Calculated properties

According to HSEsol, CdI2-type GeI2 (P-3m1) has a computed direct gap E_g^dir of 2.61 eV. As measured, it has a band gap of 2.59 eV (optical measurement).

At the LC-ωPBE level, huntite-type GdFe3B4O12 (on the r2SCAN+U structure) shows a computed direct gap E_g^dir of 9.26 eV.

According to r2SCAN0, paraelectric SbSI (on the r2SCAN+rVV10 structure) has a computed direct gap E_g^dir of 3.20 eV. Experiment gives it a smallest direct gap of 1.88 eV (paraelectric, along c, 298 K, E parallel to c, absorption edge).

At the GLLB-SC level, forsterite (Mg2SiO4) (Pnma) (on the r2SCAN structure) shows a computed direct gap E_g^dir of 8.58 eV. In the lab, Mg2SiO4 (Pnma) shows a band gap of 8.8 eV (forsterite).

According to HSE06+D3, PbF2 (Fm-3m) has a computed direct gap E_g^dir of 5.85 eV. Experiment gives it a band gap of 5.0 eV (cubic).

According to DFT-PBEsol, smithsonite (ZnCO3) (R-3c) has a computed direct gap E_g^dir of 4.59 eV.

According to PBE0, Ca5B3O9F (Cm) (on the r2SCAN structure) has a computed direct gap E_g^dir of 6.78 eV.

According to HSE06+D3, KNb3O8 (Cmcm) has a computed direct gap E_g^dir of 4.36 eV.

At the HISS level, chalcopyrite GaCuTe2 (on the r2SCAN+rVV10 structure) shows a computed direct gap E_g^dir of 1.77 eV. In experiments on GaCuTe2 (I-42d), the band gap is 1.23 eV (chalcopyrite).

At the BLYP level, ZnYCsSe3 (Cmcm) shows a computed direct gap E_g^dir of 2.06 eV. When it is measured, the band gap is 2.41 eV (orthorhombic, single crystal, (010) face).

At the PBE0 level, AgBiP2S6 (P-1) (on the r2SCAN+rVV10 structure) (remark: it relaxed far from the starting structure) shows a computed direct gap E_g^dir of 2.80 eV. Experimentally, AgBiP2S6 (P-1) has a band gap of 1.7 eV (powder, 295 K, diffuse reflectance).

According to G0W0@HSE06, CdNa2Ge2S6 (Cc) (on the r2SCAN structure) has a computed direct gap E_g^dir of 4.28 eV.

At the HSEsol level, Cr2SiO4 (Fddd) shows a computed direct gap E_g^dir of 3.92 eV.

At the optB88-vdW level, Ag2KSbS4 (I-42m) shows a computed direct gap E_g^dir of 0.95 eV.

At the vdW-DF2 level, Mg7Si4O16H2 (C2) shows a computed direct gap E_g^dir of 4.30 eV.

At the evGW0 level, γ-Si3N4 (on the r2SCAN structure) shows a computed direct gap E_g^dir of 5.63 eV. In experiments on it, the band gap is 4.8 eV (c (cubic)).